First-principles data

Q: What does GGA-PBEsol give for BaMn₂N₃ (Cmcm)?
A: The volume is 14.6 Å³ per atom.

Task: estimate the SevenNet-l3i5 (machine-learned potential) result for IrNiFe₂Ag₃ (Cm).
Answer: volume 14.9 Å³ per atom

Q: What does r²SCAN give for Pd₂Ni (I4/mmm) (ferromagnetic (110) planes stacked antiferromagnetically)?
A: The volume is 13.6 Å³ per atom.

Q: What does GGA-PBEsol give for W₄ReMo₃Sn₄ (Amm2) ((100)-plane biaxial strain: +0.75%)?
A: The volume is 18.5 Å³ per atom.

Q: What does r²SCAN give for MgVF6 (C2/m) (+1% biaxial strain in the (100) plane)?
A: The volume is 13.4 Å³ per atom.

Task: estimate the PET-OMat-S (machine-learned potential) result for Co₃Ni₄Pt (P2/m).
Answer: volume 11.5 Å³ per atom

Q: What does LDA give for TiZr2S2Se4 (P3m1) (at 0.5 GPa)?
A: The volume is 21.0 Å³ per atom.

Q: What does HSE06 give for SrTa2V2O11 (Cm)?
A: The volume is 14.9 Å³ per atom.

Q: What does r²SCAN give for RhPt₂NiAl₄ (Cmmm)?
A: The volume is 13.4 Å³ per atom.

As measured, IrSi (Pnma) has a volume of 13.99 Å³/atom (diffraction).
Q: What does SevenNet-l3i5 (machine-learned potential) give for MnP-type iridium monosilicide?
A: The volume is 14.3 Å³ per atom.

Q: What does MACE-MPA-0+D3(BJ) (machine-learned potential) give for krypton (Kr) (P6₃/mmc)?
A: The volume is 50.3 Å³ per atom.

When unstrained UReB3 (P63/mmc) is measured, the volume is 11.40 Å³/atom (diffraction).
Task: estimate the SevenNet-l3i5 (machine-learned potential) result for UReB₃ (P6₃/mmc) ((0001)-plane biaxial strain: +2.4%).
Answer: volume 11.8 Å³ per atom